Calculated properties

Nb₂GeC MAX phase (P6₃/mmc, #194) | LDA | density of states within about 0.2 eV of the Fermi energy: 0.367 states/eV per atom
SrErIr₄ (F4̄3m, #216) | r2SCAN | atomic volume: 18.3 A^3/atom
Sr3Cu2Mg2P4 (P-3m1) | PBEsol | Voigt–Reuss–Hill shear modulus: 47.06 GPa | Hill Young's modulus EH: 114.0 GPa | C11: 140.2 GPa | C12: 39.42 GPa | C13: 33.57 GPa
KH₄WNS₄ (I4̄, #82) | rVV10 | bulk elastic modulus: 15 GPa
LiTi₂As₃ (P4̄m2, #115) | HSE06 | density of states within about 0.2 eV of the Fermi energy: 0.212 states/eV per atom | Voigt–Reuss–Hill shear modulus: 52.23 GPa | Hill Young's modulus EH: 135.1 GPa | C11: 188.7 GPa | C12: 81.70 GPa | C13: 60.04 GPa
GaSbO₄ (F4̄3m, #216) | AM05 | average high-frequency dielectric constant: 2.518 | mean long-wavelength refractive index: 1.587 | birefringence n∥ − n⊥ relative to the optic axis: 0.000
Ag (Fm-3m) | SCAN | atomic volume: 17.0 A^3/atom; vs experiment: volume = 17.05 Å³/atom (293 K, diffraction)
Ag₅In (P6̄2m, #189) | r2SCAN | atomic volume: 18.0 A^3/atom